r²SCAN run on bismuth indate (BiInO3) [R3c], Ge replacing Bi, sublattice concentration 1/8 finished: a = 5.844 Å, unit-cell edge length c = 14.67 Å, average distance from the dopant site to its 6 nearest neighbors = 2.296 Å, change in cell volume per atom = -0.226 %
r²SCAN+D3(BJ) run on 2H-NbS2 [P63/mmc], Y substituting for Nb, 1 in 8 finished: a = 3.394 Å, unit-cell edge length c = 11.98 Å, average distance from the dopant site to its 6 nearest neighbors = 2.635 Å, change in cell volume per atom = 4.004 %
GGA-PBEsol run on Ge4C [R-3m], As replacing Ge (site 3 of 4), sublattice concentration 1/24 finished: a = 3.720 Å, unit-cell edge length c = 45.86 Å, average distance from the dopant site to its 4 nearest neighbors = 2.485 Å, change in cell volume per atom = 0.436 %
r²SCAN run on NbHf2Sb [P4/mmm], Ta replacing Nb, with 12.5% tantalum finished: a = 3.633 Å, unit-cell edge length c = 6.249 Å, average distance from the dopant site to its 10 nearest neighbors = 3.020 Å, change in cell volume per atom = -0.022 %
r²SCAN run on Nb2Mn3Pt [R-3m], Ni substituting for Pt, 1 in 4 finished: a = 4.721 Å, unit-cell edge length c = 12.66 Å, average distance from the dopant site to its 12 nearest neighbors = 2.607 Å, change in cell volume per atom = -1.744 %
HSE06+D3 run on GaIn5TeSe5 [Cm] finished: a = 20.76 Å, b-axis lattice constant = 4.029 Å, unit-cell edge length c = 9.874 Å, ρ_calc = 5.301 g/cm^3, mean nearest-neighbour distance = 2.611 Å, conventional-cell β = 117.8 deg
r²SCAN+D3(BJ) run on TiZrS4 [C2/m], Se replacing S (next to 2 Ti and 1 Zr), sublattice concentration 1/24 finished: a = 13.10 Å, b-axis lattice constant = 3.550 Å, unit-cell edge length c = 6.149 Å, average distance from the dopant site to its 3 nearest neighbors = 2.611 Å, change in cell volume per atom = 0.557 %
r²SCAN run on GaZn2CaSi [I-4m2], Cd replacing Ga, sublattice concentration 1/5 finished: a = 4.072 Å, unit-cell edge length c = 11.13 Å, average distance from the dopant site to its 8 nearest neighbors = 2.764 Å, change in cell volume per atom = 1.442 %
r²SCAN run on Ti2Hf5C7 [P-1] finished: a = 3.226 Å, b-axis lattice constant = 7.216 Å, unit-cell edge length c = 7.890 Å
r²SCAN run on InFeMn7Nb3 [P3m1] finished: a = 4.744 Å, unit-cell edge length c = 7.950 Å
r²SCAN+D3(BJ) run on orthorhombic SiSe2 [Ibam] finished: a = 5.939 Å, b-axis lattice constant = 9.699 Å, unit-cell edge length c = 5.840 Å [experiment: a = 5.998 Å (structure determination, on the paper's own axes)]
r²SCAN run on Ti2Zr2GeSi [P4mm] finished: a = 3.813 Å, unit-cell edge length c = 7.378 Å
r²SCAN run on 4H hexagonal perovskite CrBaO3, Lu replacing Ba (site 1 of 2), sublattice concentration 1/8 (remark: not the ground state) finished: a = 5.602 Å, unit-cell edge length c = 9.288 Å, change in cell volume per atom = -1.306 %
r²SCAN run on Sn4AgNi2 [C2/m] (remark: doubtful: the k-mesh, or the interpolation on it, may be too coarse) finished: a = 7.339 Å, b-axis lattice constant = 4.236 Å
r²SCAN run on Sc8P3S4O [R-3m] finished: a = 7.292 Å, unit-cell edge length c = 18.06 Å
r²SCAN run on B20 NiSi [P213], Cu substituting for Si, 1 in 16 finished: a = 4.455 Å, average distance from the dopant site to its 7 nearest neighbors = 2.499 Å, change in cell volume per atom = -0.632 %
r²SCAN run on Pb2ScNaO6 [R3] finished: a = 5.587 Å, unit-cell edge length c = 14.74 Å
r²SCAN run on A15 IrV3 [Pm-3n], Ru replacing Ir, sublattice concentration 1/8 finished: a = 4.754 Å, average distance from the dopant site to its 12 nearest neighbors = 2.652 Å, change in cell volume per atom = -0.123 %
r²SCAN run on In4IrBa [Pmma], Al replacing In (next to 2 Ir), sublattice concentration 1/16 finished: a = 8.578 Å, b-axis lattice constant = 4.444 Å, unit-cell edge length c = 7.980 Å, average distance from the dopant site to its 2 nearest neighbors = 2.398 Å, change in cell volume per atom = -1.234 %
r²SCAN+D3(BJ) run on Ga8Te4SeS3 [Pm], Bi replacing Te (site 4 of 4), sublattice concentration 1/8 finished: a = 6.708 Å, b-axis lattice constant = 3.796 Å, unit-cell edge length c = 16.68 Å, change in cell volume per atom = 0.116 %
r²SCAN run on Ba4SbBiO [I4mm] finished: a = 5.267 Å, unit-cell edge length c = 18.86 Å
r²SCAN run on FrHPo [Amm2] finished: a = 6.614 Å, b-axis lattice constant = 6.416 Å, unit-cell edge length c = 11.18 Å
r²SCAN run on Sc5Se4S [Immm] finished: a = 3.819 Å, b-axis lattice constant = 5.412 Å, unit-cell edge length c = 19.18 Å
GGA-PBEsol run on IrLaSr [P3m1], Ce replacing La, sublattice concentration 1/9 finished: a = 4.189 Å, unit-cell edge length c = 6.761 Å, average distance from the dopant site to its 3 nearest neighbors = 2.582 Å, change in cell volume per atom = -0.514 %
r²SCAN run on La2AsSb [R-3m], P replacing Sb, sublattice concentration 1/7 finished: a = 4.480 Å, unit-cell edge length c = 22.03 Å, average distance from the dopant site to its 6 nearest neighbors = 3.117 Å, change in cell volume per atom = -1.558 %
r²SCAN run on ZnO [F-43m], Ni substituting for Zn, 1 in 27 finished: a = 4.552 Å, change in cell volume per atom = -0.064 %
r²SCAN run on Cu2HgSnTe4 [I-42m] finished: a = 6.259 Å, unit-cell edge length c = 12.37 Å [experiment: a = 6.162 Å (tetragonal)]
GGA-PBEsol run on GaPd2U [Pnma] finished: a = 7.739 Å, b-axis lattice constant = 6.706 Å, unit-cell edge length c = 5.517 Å
r²SCAN run on Ag2SrS2 [Fddd], K replacing Sr, sublattice concentration 1/6 finished: a = 8.784 Å, b-axis lattice constant = 8.531 Å, unit-cell edge length c = 12.89 Å, average distance from the dopant site to its 6 nearest neighbors = 3.218 Å, change in cell volume per atom = 1.128 %
r²SCAN run on RuV3 [Cmcm], Ta replacing vanadium (site 1 of 2), with 4.17% tantalum finished: a = 5.987 Å, b-axis lattice constant = 8.426 Å, unit-cell edge length c = 4.222 Å, average distance from the dopant site to its 14 nearest neighbors = 2.783 Å, change in cell volume per atom = 1.186 %
GGA-PBEsol run on SnAuEr [P63mc] finished: a = 4.637 Å, unit-cell edge length c = 7.369 Å, ρ_calc = 11.69 g/cm^3, mean nearest-neighbour distance = 2.845 Å, minimum distance between any two atoms = 2.763 Å
r²SCAN run on AgIrBa2N [P4/mmm] finished: a = 5.808 Å, unit-cell edge length c = 3.772 Å